Computed values

Compound & Symmetry & Functional & Volume [Å3/atom] & experimental value \\
\hline
CuNi₄Ti₄ScGe₅ & I4̄ & DFT-HSE06 & 15.2 & - \\
orthorhombic CaGeO₃ perovskite & - & DFT-HSE06 & 10.3 & volume 10.32 Å³/atom (diffraction) \\